* PdNi7Ge4Si4 (Pm), +2.25% biaxial strain in the (001) plane: DFT (PBE) density of states within about 0.4 eV of the Fermi level 0.352 states/eV per atom, mean in-plane stress, positive in tension 3.374 GPa
* In (Cmce): DFT (PBE) volume 30.7 Å³/atom; vs lab value: In (I4/mmm): volume 26.14 Å³/atom (diffraction)
* Al2 Ge2 Se5 (P3̄m1): DFT-LDA formation energy -0.54 eV/atom
* VMoS4, sheet, on the lattice of WMoS4: DFT (PBE) density of states within about 0.2 eV of the Fermi level 0.372 states/eV per atom, spin polarisation near the Fermi level 18.03 %, largest spin moment on one atom 0.584 μB